{"compound": "KTlTeSe4", "space_group": "Cm, monoclinic", "system": "+2.4% biaxial strain parallel to (001)", "method": "DFT-PBEsol", "remark": "without LO-TO splitting", "highest optical phonon frequency at Γ [cm^-1]": 235}
{"compound": "Co3In2Ge2", "space_group": "Immm, orthorhombic", "method": "DFT-PBEsol", "enthalpy of formation [eV/atom]": -0.05}
{"compound": "LaGaOSe2", "space_group": "Pca2_1, orthorhombic", "method": "DFT-HSE06", "theoretical bandgap [eV]": 2.61}
{"compound": "In2CoNiSb2", "space_group": "R3m", "system": "+0.5% biaxial strain in the (10-10) plane", "method": "PET-OMat-S (machine-learned potential)", "cell volume per atom [A^3/atom]": 20.3}
{"compound": "In2GaAl3N6", "space_group": "P31m, trigonal", "method": "DFT (LDA)", "remark": "doubtful: it includes the strain energy of another functional's geometry", "enthalpy of formation [eV/atom]": -0.95}
{"compound": "FeInF6", "space_group": "R-3, rhombohedral", "method": "r2SCANh", "remark": "not the ground state", "cell volume per atom [A^3/atom]": 13.7}
{"compound": "NbPtCu", "space_group": "P-6m2, hexagonal", "method": "r2SCAN+SOC", "density of states within about 0.2 eV of the Fermi energy [states/eV per atom]": 0.630, "⟨v_F⟩ [10⁵ m/s]": 5.199}
{"compound": "ScGa2AlN4", "space_group": "P2/m", "method": "DFT-PBEsol", "arithmetic mean of the Voigt and Reuss shear moduli [GPa]": 134.6, "Young's modulus (Voigt–Reuss–Hill average) [GPa]": 337.9, "isotropic Poisson ratio (VRH)": 0.255, "longitudinal wave velocity of the polycrystalline aggregate [km s⁻¹]": 8.427, "speed of sound (shear waves, polycrystal) [km s⁻¹]": 4.832}
{"compound": "α-Ti", "space_group": "P63/mmc", "system": "+0.5% uniaxial strain along [11-20]", "method": "DFT-r2SCAN", "remark": "without LO-TO splitting", "highest optical phonon frequency at Γ [cm^-1]": 170}
{"compound": "RbK5P2", "space_group": "P3m1", "method": "DFT-r2SCAN", "theoretical bandgap [eV]": 0.54}
{"compound": "CoMg", "space_group": "Pm-3m, cubic", "method": "DFT (LDA)", "remark": "without LO-TO splitting", "highest optical phonon frequency at Γ [cm^-1]": 316}
{"compound": "Na2Al2Po3Te", "space_group": "Fmm2, orthorhombic", "method": "DFT-r2SCAN", "crystal density [g cm⁻³]": 5.671, "mean nearest-neighbour distance [Å]": 2.899, "lattice constant a [Å]": 6.999, "lattice parameter b [Å]": 11.98, "lattice constant c [Å]": 11.94, "mean bond length at the Po site for 2-fold coordination [Å]": 2.743}
{"compound": "calcium peroxide (CaO2)", "space_group": "C2/c, monoclinic", "system": "[010] axis strained uniaxially by +3%", "method": "DFT-r2SCAN", "remark": "without LO-TO splitting", "highest optical phonon frequency at Γ [cm^-1]": 891}
{"compound": "La3InCu4O8", "space_group": "R-3m, rhombohedral", "method": "TM", "remark": "doubtful: it includes the strain energy of another functional's geometry", "E_mix (ref. LaCuO2 and InCuO2, both R-3m) [meV/atom]": 48.13}
{"compound": "Li2TaNbSe6", "space_group": "R3", "method": "HISS+SOC", "directionally averaged hole effective mass (harmonic mean) [m_0]": 0.573, "arithmetic mean of the Voigt and Reuss shear moduli [GPa]": 27.05, "Young's modulus (Voigt–Reuss–Hill average) [GPa]": 68.65, "maximum phonon frequency at Γ (simulation cell) [cm^-1]": 314.1, "E_mix (ref. LiTaSe3 and LiNbSe3, both R3c) [meV/atom]": 0.249, "isotropic Poisson ratio (VRH)": 0.269}
{"compound": "Sr2Pd3In", "space_group": "R-3m", "system": "on the lattice of Ca2Pd3In", "method": "HSEsol", "theoretical bandgap [eV]": 0.00}
{"compound": "HfZrTi2As2", "space_group": "I4mm, tetragonal", "system": "2.5 GPa", "method": "rMS-RPBEl", "cell volume per atom [A^3/atom]": 17.2}
{"compound": "HfMoS3Te", "space_group": "P3m1, trigonal", "system": "4 GPa", "method": "optB88-vdW", "cell volume per atom [A^3/atom]": 20.3}
{"compound": "Ba2ScTaO6", "space_group": "Fm-3m, cubic", "system": "in the Ba2FeTaO6 lattice", "measured": "unstrained Ba2ScTaO6 (Fm-3m): band gap = 4.66 eV (powder, diffuse reflectance)", "method": "DFT-HSE06", "theoretical bandgap [eV]": 4.80}
{"compound": "CaBeSi2N4", "space_group": "I-4, tetragonal", "method": "DFT-PBEsol", "frequency of the lowest Γ-point optical mode (negative values denote imaginary frequencies) [cm^-1]": 216.2, "one-third of the trace of the high-frequency dielectric tensor": 5.212, "orientationally averaged refractive index in the long-wavelength limit": 2.283, "n_e − n_o": -0.014}
{"compound": "V2WSi6", "space_group": "C222", "method": "PET-OMat-S (machine-learned potential)", "cell volume per atom [A^3/atom]": 13.1}
{"compound": "IrPt4Al5", "space_group": "P4/m", "method": "HSE12s+SOC", "remark": "doubtful", "density of states within about 0.2 eV of the Fermi energy [states/eV per atom]": 0.260}
{"compound": "rock-salt indium arsenide", "system": "-2% biaxial strain parallel to (001)", "measured": "unstrained InAs (F-43m): highest zone-centre phonon = 215 cm⁻¹ (polycrystal, far-infrared reflectivity)", "method": "PET-OMat-S (machine-learned potential)", "remark": "without LO-TO splitting", "highest optical phonon frequency at Γ [cm^-1]": 123}
{"compound": "K2CdSiSe4", "space_group": "I-42m, tetragonal", "method": "DFT-r2SCAN", "crystal density [g cm⁻³]": 3.444, "mean nearest-neighbour distance [Å]": 2.557, "lattice constant a [Å]": 5.830, "lattice constant c [Å]": 15.16, "avg. NN distance at the K site (4 neighbors) [Å]": 3.166}
{"compound": "SrCa2N2", "space_group": "P-3m1, trigonal", "method": "DFT-PBEsol", "cell volume per atom [A^3/atom]": 18.1}
{"compound": "Mg2Cd2STe3", "space_group": "Cm, monoclinic", "method": "DFT-r2SCAN", "directionally averaged hole effective mass (harmonic mean) [m_0]": 0.381}
{"compound": "ordered Rb2Te0.5Se0.5", "space_group": "P4/mmm, tetragonal", "method": "DFT (LDA)", "frequency of the lowest Γ-point optical mode (negative values denote imaginary frequencies) [cm^-1]": 52.89, "one-third of the trace of the high-frequency dielectric tensor": 3.590, "orientationally averaged refractive index in the long-wavelength limit": 1.895, "n_e − n_o": 0.004}
{"compound": "YZrIr2Al", "space_group": "I-4m2, tetragonal", "method": "DFT (LDA)", "density of states within about 0.2 eV of the Fermi energy [states/eV per atom]": 0.716}
{"compound": "Al6P5As", "space_group": "P-4m2, tetragonal", "system": "in the Ga6P5As lattice", "method": "B3PW91", "theoretical bandgap [eV]": 2.57}
{"compound": "InGaAl2N4", "space_group": "R-3m, rhombohedral", "system": "[0001] axis strained uniaxially by -2%", "method": "PET-OMAD-S+D3(BJ) (machine-learned potential)", "average κ_L at room temperature [W/m-K]": 14.36, "in-plane (⊥ c) lattice thermal conductivity at room temperature [W/m-K]": 15.76, "lattice thermal conductivity parallel to c (300 K) [W/m-K]": 11.56, "lattice thermal conductivity (κ_xx + κ_yy + κ_zz)/3 at room temperature with one isotope per element [W/m-K]": 14.42}
{"compound": "NiPt", "space_group": "P4/mmm, tetragonal", "system": "in the RuPt lattice", "measured": "unstrained Ni0.5Pt0.5 (alloy, Fm-3m): ordered moment = 0.28 μB (for Ni, magnetic diffuse neutron scattering)", "method": "rSCAN", "density of states within about 0.2 eV of the Fermi energy [states/eV per atom]": 1.308, "⟨v_F⟩ [10⁵ m/s]": 3.504, "degree of spin polarisation around E_F [%]": -71.33, "maximum local spin moment [μB]": 0.971}
{"compound": "InAl2P2As", "space_group": "P3m1, trigonal", "method": "mBJ", "effective mass of electrons [m_0]": 0.39}